## Hf₅Mo₅Ge₆ (space group #150), Bi_Ge (next to 2 Ge, 5 Hf and 4 Mo), substitution level 1/12
vdW-DF results
remark: doubtful: it includes the strain energy of another functional's geometry
energy of substitution: 2.5 eV

## beta-MgMoO₄ (space group #12), Ga_Mg (site 2 of 2), with 12.5% gallium
HISS results
theoretical largest energy gap near the Fermi level: 3.363 eV
theoretical HOMO-LUMO energy gap ΔEHL: 2.318 eV
net spin magnetic moment per cell: 1 Bohr magnetons
observed: MgMoO4 (C2/m): optical gap 4.97 eV (the energy at which the edge's Urbach tails converge, from 100 to 500 K, by optical absorption, on a single crystal)

## CsAgTeS₃ (space group #14), Sb_S (site 3 of 3), substitution level 1/12
r²SCAN results
energy of substitution: 2.0 eV

## rutile MoO2 (space group P42/mnm)
HSE06 results
remark: doubtful: differences from other cells or methods may come from unequal k-meshes, smearings or other settings
largest on-site spin moment: 1.378 Bohr magnetons

## (112̄0) SrZn₂ surface (space group #194), 8.7 Å thick
GAM results
electronic density of states near the Fermi level (within about 0.2 eV): 0.630 states/eV per atom

## cubic Cu₃N, Mo_Cu, substitution level 1/24
LDA results
energy of substitution: 2.3 eV

## Ti₃Mo (space group #74)
PBEsol results
electronic density of states near the Fermi level (within about 0.2 eV): 1.389 states/eV per atom

## RuCo₄In₃ (space group #123)
PBEsol results
lattice parameter along the a axis: 3.016 Å
c lattice constant: 12.32 Å
ρ: 10.09 g cm⁻³
average nearest-neighbor distance ⟨dNN⟩: 2.606 Å
average distance from In to its 12 nearest neighbors: 2.783 Å

## CuO (space group #87), Va_Cu⁰, oxygen-rich, 32 atoms/cell
PBEsol results
formation energy E_f: -0.1 eV

## (100) Sn₄GeTe₅ surface (space group #79), 14.7 Å thick
HSE06 results
IP: 4.5 eV

## (100) Y₂ZrCo₂ surface (space group #71), 7.5 Å thick
PBEsol results
work function φ: 3.3 eV

## ZrTiCu₂Si₄ (space group #99), Va_Si⁰ (next to 4 Si, 2 Ti and 2 Zr), supercell of 32 atoms
LDA results
electronic density of states near the Fermi level (within about 0.4 eV): 0.445 states/eV per atom

## Sc₂Cu₂In (space group #127), Ni_Cu, substitution level 1/12
PBEsol results
electronic density of states near the Fermi level (within about 0.4 eV): 0.667 states/eV per atom

## La₃CSb (space group #194), Bi_Sb, substitution level 1/6
PBEsol results
electronic density of states near the Fermi level (within about 0.4 eV): 0.800 states/eV per atom

## InAlGaP₃ (space group #8)
r²SCAN results
hole effective mass (harmonic mean over directions): 0.293 m0
energy relative to the composition-weighted average of InGa₂P₃ and InAl₂P₃ in their C2/m forms: -2.838 meV per atom

## Sc4BiTe3 (space group I4/mmm), Mn substituting for Bi, 1 in 4
r²SCAN results
energy of substitution: 2.1 eV